Calculated properties

InSnBi (F-43m) by PET-OMat-S (machine-learned potential) => longitudinal wave speed cL in a polycrystal 2.765 km s⁻¹, transverse elastic wave velocity in the polycrystal 1.167 km s⁻¹, ΘD (elastic) 120.2 K
NaH3O2 (Pbca), sheet, 2-layer slab by MS1 (remark: doubtful) => reciprocal of the direction-averaged inverse hole effective mass 6.955 m₀
Sc4Rh3Cu (P4/mmm), neutral interstitial N atom, 32-atom supercell by DFT-HSE06 => density of states N(E) averaged over approximately EF ± 0.4 eV 0.323 states/eV per atom
RbK2OCl (P4/mbm) by optB88-vdW => Hill-averaged shear modulus GH 12.26 GPa, polycrystalline Young's modulus (Hill) 31.19 GPa, C11 35.80 GPa, C12 16.40 GPa, C13 12.60 GPa, C33 51.87 GPa
Mg2ScSn3 (Cmmm) by DFT-HSE06 => density of states N(E) averaged over approximately EF ± 0.2 eV 0.385 states/eV per atom
rhombohedral perovskite LaAlO3, substitutional Ag impurity at the Al site, 1 out of 8 by DFT-PBEsol => net μ_spin per cell 2 μB, maximum site-projected spin moment 0.782 μB
Cd4Zn4S5Te3 (P3m1), neutral Zn vacancy (next to 3 S and 1 Te), 48-atom cell by vdW-DF2 (remark: doubtful: the moment doesn't fit the electron count, so bands are partly filled on this k-mesh) => net μ_spin per cell 1.109 μB, maximum site-projected spin moment 0.125 μB
C15 TaV2 (Fd-3m), Ga substituting for V, 1 in 16 by DFT-PBEsol => density of states N(E) averaged over approximately EF ± 0.4 eV 0.977 states/eV per atom
Pd6MgIn (Cmmm) by WC (remark: doubtful: it includes the strain energy of another functional's geometry) => formation energy from the elements -0.46 eV/atom
IrPt2 (P-3m1) by DFT-r2SCAN => density of states N(E) averaged over approximately EF ± 0.4 eV 1.326 states/eV per atom
Hf3S4Se2, sheet by DFT-r2SCAN => a-axis length 6.390 Å, thickness excluding van der Waals radii 3.006 Å
(110) MgHf2In3 surface (P4/mmm), t_film = 4.4 Å by DFT-PBEsol => density of states N(E) averaged over approximately EF ± 0.2 eV 1.066 states/eV per atom
Nb3Au2 (I4/mmm) by BLYP => density of states N(E) averaged over approximately EF ± 0.4 eV 0.674 states/eV per atom
RhIn2, (10-10) film, thickness of about 13 Å, with substitution of the outermost In by Ga by DFT-HSE06 => density of states N(E) averaged over approximately EF ± 0.2 eV 0.364 states/eV per atom
La2Cr2CSi2 (I4/mmm) by SevenNet-0 (machine-learned potential) => C44 18.36 GPa, Poisson's ratio (Hill) 0.303, longitudinal wave speed cL in a polycrystal 3.948 km s⁻¹, transverse elastic wave velocity in the polycrystal 2.099 km s⁻¹, ΘD (elastic) 262.1 K
(010) Sc2MnFeCGe2 surface (Cm), t_film = 3.7 Å by BLYP (remark: doubtful: it includes the strain energy of another functional's geometry) => surface energy σ 1.42 J m-2
Y2Ni3MnGe4 (C222), substitutional Fe impurity at the Ni site (4-fold site), 1 out of 9 by DFT-PBEsol (remark: not the ground state) => density of states N(E) averaged over approximately EF ± 0.4 eV 0.547 states/eV per atom, spin polarisation in the vicinity of the Fermi level -7.01 %, net μ_spin per cell 6.992 μB, maximum site-projected spin moment 2.305 μB
(100) TiGeO4 surface (C2/m), t_film = 14.0 Å by DFT-HSE06 => EA 3.59 eV
Sr2NbO4 (I4/mmm), (100) surface, 6.0 Å film by DFT-PBEsol => calculated band gap 0.00 eV
Mg2MnI4Br2 (C2/m) by r²SCAN+rVV10 => net magnetic moment μ 0.56 μ_B/atom
(010) FeCo6Ni2 surface (Immm), t_film = 11.0 Å by DFT-PBEsol => calculated band gap 0.00 eV
In5Ga2AlN8 (P3m1), substitutional As impurity at the N site (site 2 of 8), 1 out of 24 by DD-r²SCANH => calculated largest eigenvalue gap in the neighborhood of the Fermi level 0.593 eV, calculated highest occupied to lowest unoccupied eigenvalue gap 0.593 eV
Mg6Tl3InGa6 (C2) by DFT-PBEsol => mean atomic volume 20.9 Å^3/atom
(100) Mg2Y2Cu surface (Ibam), t_film = 9.5 Å by DFT-r2SCAN => E_vac − EF 3.21 eV
(100) CoPdNi2 surface (I-4m2), t_film = 3.6 Å by DFT-HSE06 => calculated band gap 0.00 eV
HfCu2 (P6/mmm), (10-11) surface, 6.7 Å film by DFT-r2SCAN => surface energy σ 1.81 J m-2
(100) KBa2BiO5 surface (Immm), t_film = 8.6 Å by DFT-PBEsol => VBM depth below vacuum 4.13 eV
ScFeZn4 (F-43m) by MN15-L => density of states N(E) averaged over approximately EF ± 0.4 eV 0.444 states/eV per atom, spin polarisation in the vicinity of the Fermi level -64.43 %, maximum site-projected spin moment 2.918 μB
(100) LaRu2GeN surface (Cmcm), t_film = 7.9 Å by DFT-HSE06 => calculated band gap 0.00 eV
Hf3TiS8 (R-3m), substitutional Nb impurity at the Hf site, 1 out of 12 by r²SCAN+D3(BJ) (remark: doubtful) => net μ_spin per cell 0.482 μB, maximum site-projected spin moment 0.127 μB
(110) TiO2-II surface, t_film = 3.5 Å by DFT-HSE06 => calculated minimum direct energy gap 5.019 eV [experimental value: bulk TiO2 (anatase, I41/amd): smallest direct gap = 3.98 eV (experiment quoted from earlier work)]
(11-20) RhNiSi4 surface (R-3m), t_film = 7.8 Å by DFT-HSE06 => calculated band gap 0.00 eV